Calculated properties

formula & symmetry & system & method & remark & result & lab value \\
\hline
YScAl2N4 & R3m, no. 160 & (11-20)-oriented surface, 4.7 Å thin film & HISS & - & IP 4.50 eV & - \\
MnBiO4 & Cmmm & (010) surface, 10.1 Å film & PBEsol+DMFT & - & long-time d-shell moment in the paramagnet (maximum over sites) 3.067 μB; largest instantaneous d-electron local moment 3.243 μB & - \\
Tl2HgSe2 & Pbam & (010) surface, 17.1 Å film & HISS & - & IP 5.70 eV & - \\
In2Al2S3Se & - & sheet & TPSS & - & CBM depth below vacuum 3.96 eV & - \\
Bi2O2BrI & - & neutral Bi-on-I antisite in a sheet, 24-atom cell, from the pure elements & SOGGA & doubtful: it includes the strain energy of another functional's geometry & formation energy E_f 3.34 eV & - \\
CaTaNO2 & I4/mcm & W substituting for Ta, 1 in 8 & r2SCAN & - & cell length a 5.462 angstrom; unit-cell edge length c 8.124 angstrom; mean dopant-site bond length (CN = 6) 1.992 angstrom; ΔV/V (per-atom volumes) -0.193 % & - \\
MgInSiN3 & Cc, no. 9 & - & PBEsol & - & theoretical band gap E_g 2.04 eV & - \\
Ti4RhCo & P4/mmm, no. 123 & Rh_Co^{0} center, 24 atoms per supercell, pure elements as reference & LDA & doubtful: it includes the strain energy of another functional's geometry & formation energy E_f -0.94 eV & - \\
LaRhP & P6_3/mmc, no. 194 & - & PBEsol & - & D(E) averaged from about 0.4 eV below to about 0.4 eV above E_F 0.770 states/eV per atom & - \\
ScTaO4 & Pmn21 & (100) surface, 5.9 Å film & r2SCAN & - & CBM depth below vacuum 2.51 eV & - \\
fluorite-type PtAl2 & Fm-3m & Mn substituting for Al, 1 in 16 & r2SCAN & - & cell length a 5.912 angstrom; mean dopant-site bond length (CN = 4) 2.596 angstrom; ΔV/V (per-atom volumes) 0.388 % & - \\
Y8GeAs4S3 & R-3m, no. 166 & V_Y^{0} center (next to 3 As, 1 Ge and 2 S), simulation box of 32 atoms & r2SCAN-L & - & D(E) averaged from about 0.4 eV below to about 0.4 eV above E_F 0.222 states/eV per atom & - \\
Zn4Se3Te & Amm2, no. 38 & V_Zn^{0} center (next to 3 Se and 1 Te), simulation box of 32 atoms & DD-RSH-CAM & doubtful: a hybrid seldom loses a moment, so this one has probably kept a false state from its start & theoretical largest spacing between adjacent energy levels near the Fermi level 1.822 eV; theoretical HOMO-LUMO energy gap ΔE_HL 0.000 eV; total magnetization of the cell 0.000 μB; max. atomic spin moment m_s 0.121 μB & - \\
Hf3Sc3Au8 & Amm2, no. 38 & - & vdW-DF2 & - & D(E) averaged from about 0.4 eV below to about 0.4 eV above E_F 0.693 states/eV per atom & - \\
PtTeSe2S2 & P1, no. 1 & - & optB88-vdW & - & D(E) averaged from about 0.4 eV below to about 0.4 eV above E_F 0.293 states/eV per atom & - \\
LiAgSO4 & I-4 & (100) surface, 5.1 Å film & MS0 & - & CBM depth below vacuum 3.43 eV & - \\
VPdAu & I4mm, no. 107 & (110)-oriented surface, 13.6 Å thin film & PBEsol & doubtful & work function Φ 4.73 eV & - \\
Sr2GeO4 & I4/mmm, no. 139 & H_i^{0} center, 35 atoms per supercell, pure elements as reference & rev-vdW-DF2 & doubtful: it includes the strain energy of another functional's geometry & formation energy E_f 2.15 eV & - \\
In2Si2O7 & Fd-3m, no. 227 & - & r2SCAN & - & V/N 9.6 Å³/atom & In2Si2O7 (C2/m): volume 11.89 Å³/atom (300 K, diffraction) \\
cubic perovskite RbCaH3 & - & Ag_Ca center, 1 in every 8 substituted & LAK & doubtful: it includes the strain energy of another functional's geometry & substitution energy 4.11 eV & - \\
NaZnSb & P4/nmm, no. 129 & Na_i^{0} center, -1.5% biaxial strain in the (001) plane, 24-atom supercell & TPSS & - & D(E) averaged from about 0.4 eV below to about 0.4 eV above E_F 0.166 states/eV per atom & - \\
In3Se4 & R-3m & sheet, 2 layers & LDA & - & D(E) averaged from about 0.2 eV below to about 0.2 eV above E_F 0.169 states/eV per atom & - \\
GeAsSe & C2/m, no. 12 & nanosheet, layer number N = 1 & r2SCAN+D3(BJ)-ATM & - & CBM depth below vacuum 4.04 eV & - \\
Co7Pt & Fm-3m, no. 225 & - & SCAN & doubtful: it includes the strain energy of another functional's geometry & mixing energy relative to Co and Pt in the Fm-3m structure -58.80 meV/atom & - \\